Calculated properties

[HSE06 hybrid DFT] Be4 C2 N1 Sc1 in R3m, #160: calculated band gap = 1.27 eV
[HSE06 hybrid DFT] LiCu3Ti2O6 in C2/m: calculated band gap = 2.48 eV
[HSE06 hybrid DFT] Ba2 Nb1 O6 Tl1 in Fm3̄m, #225: calculated band gap = 3.82 eV
[r2SCAN meta-GGA] N2 Si1 Zr4 in Cmcm, #63: calculated band gap = 0.00 eV
[DD-r2SCANH with spin-orbit coupling] delta-UO₃: calculated band gap = 2.58 eV; vs experimental value: band gap 2.17 eV (experimental value quoted from Idriss)
[r2SCAN meta-GGA] PbAs2O6 in P-31m: calculated band gap = 2.97 eV
[r2SCAN meta-GGA] As2 Ca1 Hf1 in R3̄m, #166: calculated band gap = 0.00 eV
[HSEsol] CdZn3Te4 in P-43m: calculated band gap = 1.96 eV
[HSE06 with spin-orbit coupling] K1 Li2 Na3 Sb2 in R3̄m, #166: calculated band gap = 1.56 eV
[r2SCAN+rVV10] Na2La7 in P-3m1: calculated band gap = 0.00 eV
[HSE06 hybrid DFT] Ga2 Lu3 O18 Sc1 Sr9 in P3̄, #147: calculated band gap = 5.23 eV
[r2SCAN+rVV10] Al11 O18 Rb3 in Cm, #8: calculated band gap = 4.17 eV